Simulation summary

GAM predicts that Hg₃ZnSeTe₃ (Pmm2) has a mean atomic volume of 35.7 Å³ per atom.

PET-MAD-S 1.6 (machine-learned potential) gives alpha-GeTe (R3m) a mean atomic volume of 27.8 Å³ per atom. Experiment gives GeTe (Fm-3m) a volume of 26.81 Å³/atom (diffraction).

HSE06 hybrid DFT gives Sc₂InAlN₄ (P4mm) (biaxial ε∥ = +1.5%, (001) plane) a mean atomic volume of 11.2 Å³ per atom.

rVV10 predicts that ZrAuCl₆ (P1̄) has a mean atomic volume of 25.3 Å³ per atom.

PET-MAD-S 1.6 (machine-learned potential) gives Sr3N2 (C2/m) a mean atomic volume of 21.2 Å³ per atom.

DFT (PBEsol) gives SnS (Pnma) (+1.2% uniaxial strain along [001]) a mean atomic volume of 23.5 Å³ per atom. Measurements on unstrained SnS (Pnma) find a volume of 24.19 Å³/atom (diffraction).

PET-OMAD-S (machine-learned potential) predicts that GaAl₂P₃ (C222₁) has a mean atomic volume of 20.4 Å³ per atom.

r2SCAN meta-GGA gives Mo₂CuRh (I4/mmm) a mean atomic volume of 14.1 Å³ per atom.

DFT (PBEsol) predicts that TaW₄ (P1̄) has a mean atomic volume of 16.0 Å³ per atom.

SCAN+rVV10 predicts that SbSeBr (P6₃mc) has a mean atomic volume of 29.9 Å³ per atom.

SG4 predicts that AuCu₃Zn₄ (P4/mmm) has a mean atomic volume of 13.2 Å³ per atom.

sX-LDA gives In4As2PSb (I-4) (+1% biaxial strain in the (001) plane) a mean atomic volume of 28.6 Å³ per atom.

mBEEF gives LaAgSi (I4₁md) a mean atomic volume of 23.6 Å³ per atom.

PET-OMat-S (machine-learned potential) predicts that LiGa₃As₂Te₂ (P4̄m2) has a mean atomic volume of 26.9 Å³ per atom.

r2SCAN meta-GGA predicts that Cd₂AlIn₃O₈ (R3̄m) has a mean atomic volume of 13.0 Å³ per atom.

GAM gives ordered YSi₀.₂₅Ge₀.₇₅ (Cm) a mean atomic volume of 22.2 Å³ per atom.

r2SCAN meta-GGA predicts that Ta₂WRu (Fm3̄m) has a mean atomic volume of 16.3 Å³ per atom.

r²SCAN+SOC gives SrPd₂Ge₂ (I4/mmm) a mean atomic volume of 19.9 Å³ per atom.

HSE12 gives GaBNSb (Pmc2₁) a mean atomic volume of 17.2 Å³ per atom.

DFT (PBEsol) gives Na₂MgCl₄ (Cmmm) a mean atomic volume of 24.1 Å³ per atom.

SevenNet-l3i5 (machine-learned potential) gives ScCo₂In (Fm3̄m) a mean atomic volume of 15.0 Å³ per atom.

HSE06 hybrid DFT gives Pt₂Pd (Fmmm) a mean atomic volume of 15.0 Å³ per atom.

MACE-MPA-0+D3(BJ) (machine-learned potential) predicts that ZnHg₃W₂O₈ (P1) has a mean atomic volume of 16.1 Å³ per atom.

PET-MAD-S 1.6 (machine-learned potential) predicts that Cd₂Hg₂ZnSe₅ (Cm) has a mean atomic volume of 27.8 Å³ per atom.

HSE06 hybrid DFT predicts that Ca₂LuS₃ (P3̄m1) has a mean atomic volume of 21.6 Å³ per atom.

SevenNet-0 (machine-learned potential) predicts that CdBe₇S₅Se₃ (P3m1) has a mean atomic volume of 16.7 Å³ per atom.

vdW-DF2 gives ZnInAsTe (R3m) a mean atomic volume of 32.5 Å³ per atom.

DFT (PBEsol) predicts that ZrIr₂In (P4/mmm) has a mean atomic volume of 16.8 Å³ per atom.

HISS predicts that ScCuSSe (C2/m) has a mean atomic volume of 19.9 Å³ per atom.

r²SCAN+rVV10 predicts that KSr₂AsO (P4/mmm) has a mean atomic volume of 24.9 Å³ per atom.

rVV10 predicts that PH2F3 (Cmcm) (at 0.5 GPa) has a mean atomic volume of 10.8 Å³ per atom.

DFT (PBEsol) gives VAl (P2₁/m) a mean atomic volume of 13.9 Å³ per atom.